Computed values

## gallium aluminum oxide GaAlO₃ (space group Cm), Vac_{Ga} (q = 0) defect (6-fold site), 30-atom cell
DFT (PBE) results
calculated widest band gap in the vicinity of the Fermi level: 3.150 eV
calculated gap between the highest occupied and lowest unoccupied levels: 0.000 eV
measured: GaAlO3 (alloy, R-3c): band gap = 6.45 eV (film, XPS energy-loss onset)

## chromium fluoride CrF₂ (space group P2₁/c), under -1.2% of biaxial strain in the (100) plane
DFT (PBEsol) results
calculated widest band gap in the vicinity of the Fermi level: 0.810 eV
calculated gap between the highest occupied and lowest unoccupied levels: 0.810 eV

## Zr₃SiO₈ (space group P-43m), Vac_{Zr} (q = 0) defect, 48-atom cell
DFT (PBEsol) results
calculated widest band gap in the vicinity of the Fermi level: 3.620 eV
calculated gap between the highest occupied and lowest unoccupied levels: 0.100 eV

## ordered Ge₀.₃Si₀.₇ (space group R3m)
HSE03 results
calculated widest band gap in the vicinity of the Fermi level: 0.783 eV
calculated gap between the highest occupied and lowest unoccupied levels: 0.783 eV
measured: Ge0.3Si0.7 (alloy, amorphous): optical gap = 1.55 eV (film, hydrogenated (a-Si1-xGex:H), glow discharge)

## CuAu-ordered GaP₀.₅As₀.₅, Hg_{Ga} defect, 5% Hg
r2SCAN meta-GGA results
calculated widest band gap in the vicinity of the Fermi level: 1.362 eV
calculated gap between the highest occupied and lowest unoccupied levels: 0.000 eV
measured: undoped GaP0.5As0.5 (alloy, F-43m): band gap = 2.0 eV (300 K)

## LiHS (space group Pmc2₁)
mBJ results
calculated widest band gap in the vicinity of the Fermi level: 4.717 eV
calculated gap between the highest occupied and lowest unoccupied levels: 4.717 eV

## GaB3P4 (space group P-43m), neutral Ga vacancy, 32-atom cell
r2SCAN meta-GGA results
calculated widest band gap in the vicinity of the Fermi level: 0.444 eV
calculated gap between the highest occupied and lowest unoccupied levels: 0.000 eV

## bismuth indium selenide BiInSe₃, Vac_{In} (q = 0) defect in a sheet, 20-atom cell
HSE06 hybrid DFT results
remark: doubtful: the moment doesn't fit the electron count, so bands are partly filled on this k-mesh
calculated widest band gap in the vicinity of the Fermi level: 1.027 eV
calculated gap between the highest occupied and lowest unoccupied levels: 0.000 eV
total spin magnetic moment of the cell: 2.461 μ_B
maximum atom-resolved spin moment: 0.342 μ_B

## Sb2STe2, sheet
HSEsol results
calculated widest band gap in the vicinity of the Fermi level: 1.328 eV
calculated gap between the highest occupied and lowest unoccupied levels: 1.328 eV

## C (space group Fmmm)
PBE0 results
calculated widest band gap in the vicinity of the Fermi level: 0.600 eV
calculated gap between the highest occupied and lowest unoccupied levels: 0.600 eV
measured: C (diamond, Fd-3m): band gap = 5.4 eV (298 K)

## rock-salt RbH (space group Fm-3m), neutral Cu interstitial, 32-atom cell
r2SCAN meta-GGA results
calculated widest band gap in the vicinity of the Fermi level: 2.033 eV
calculated gap between the highest occupied and lowest unoccupied levels: 0.000 eV
measured: undoped RbH (Fm-3m): optical gap = 4.91 eV (at an unstated temperature, by optical transmission)

## MoSTe (space group Cm)
PBE0@PBE results
calculated widest band gap in the vicinity of the Fermi level: 1.854 eV
calculated gap between the highest occupied and lowest unoccupied levels: 1.854 eV

## chromium iron oxide CrFeO₃ (space group R-3)
HSE06 hybrid DFT results
calculated widest band gap in the vicinity of the Fermi level: 2.775 eV
calculated gap between the highest occupied and lowest unoccupied levels: 2.775 eV
maximum atom-resolved spin moment: 3.934 μ_B
measured: CrFeO3 (alloy, R-3c): band gap = 1.67 eV (diffuse reflectance at room temperature)

## thortveitite-type Mg₂P₂O₇, Ge_{P} defect, 16.7% Ge
PBE+D3 results
calculated widest band gap in the vicinity of the Fermi level: 5.063 eV
calculated gap between the highest occupied and lowest unoccupied levels: 0.000 eV

## Ba2F2BrCl (space group P4mm)
DFT (PBEsol) results
calculated widest band gap in the vicinity of the Fermi level: 4.944 eV
calculated gap between the highest occupied and lowest unoccupied levels: 4.944 eV

## MoWSSe₃ (space group P3m1), I_{S} defect, 1 in 4
PBE+D3(BJ) results
calculated widest band gap in the vicinity of the Fermi level: 0.529 eV
calculated gap between the highest occupied and lowest unoccupied levels: 0.000 eV